Computed values

At the SevenNet-l3i5 (machine-learned potential) level, a (1 0 0)-oriented surface of LaAlO₃ (space group I4/mcm) (film 10.8 angstroms in thickness) shows a surface energy σ of 1.2 J/m².

According to DFT (r2SCAN), neutral antisite sulfur on the platinum sublattice (S_Pt) in tetragonal PtS (-0.75% biaxial (001) strain, 32-atom supercell, S-rich conditions) (remark: doubtful: it includes the strain energy of another functional's geometry) has a formation energy E_f of 0.9 eV.

At the PBE+D3(BJ) level, a sheet of ZrTiSe₂Te₂ (space group Pm) (3-layer-thick film) shows an energy of cleavage of 0.6 J/m².

At the DFT (PBE) level, the (11-20) surface of rhombohedral BiAlO3 (space group R3c) (5.4 Å film) shows an EA of 2.6 eV.

According to DFT (r2SCAN), Al₄P₃As (space group R3m) (remark: doubtful: it includes the strain energy of another functional's geometry) has an E_f of -0.7 eV atom⁻¹.

At the DFT (LDA) level, MgCuPI (space group Pmm2) (remark: doubtful) shows a near-Fermi-level density of states (DOS, window half-width ≈ 0.4 eV) of 0.417 states/eV per atom.

At the DFT (LDA) level, the (110) surface of TaRu2Al (space group P4/mmm) (8.7 Å film) shows a near-Fermi-level density of states (DOS, window half-width ≈ 0.2 eV) of 0.589 states/eV per atom.

At the DFT (PBEsol) level, a (0 0 1)-oriented surface of CdSb-type ZnSb (film 4.0 angstroms in thickness) shows an ionization energy of 4.5 eV.

At the PET-OMAD-S (machine-learned potential) level, tungsten substituting for tantalum (W_Ta) in TaAl₃ (space group Cmmm) (1 out of 9) shows an energy of substitution of 0.6 eV.

According to DFT (PBE), CsPbCl3 (space group Amm2) has an average volume per atom of 37 Å³ per atom. Experiment gives CsPbCl3 (Pm-3m) a volume of 35.22 Å³/atom (diffraction).

At the DFT (PBE) level, the (010) surface of BiSb3Se2Te4 (space group Cm) (6.3 Å film) shows an ionization energy of 4.5 eV.

According to DFT (PBEsol), Al₅P₂As₃ (space group I4̄m2) has a computed lowest direct band-gap energy E_dir of 1.469 eV.

According to DFT (PBEsol), VWSi4 (space group Cmmm) has a computed energy band gap of 0.0 eV.

At the PBE0@PBE level, a sheet of Ga₄SeS₃ (space group Cm) (1L) shows a computed energy band gap of 3.9 eV.

According to SCAN, delta-GaSe (space group P63mc) has a computed lowest direct band-gap energy E_dir of 1.184 eV. Experiment gives GaSe (P63mc) a band gap of 3.5 eV (film, 1 layer, 77 K, scanning tunnelling spectroscopy).

At the DFT (PBEsol) level, a (1 0 0)-oriented surface of PtPdSi₂ (space group Pmn2₁) (film 3.6 angstroms in thickness) shows an electron work function of 4.9 eV.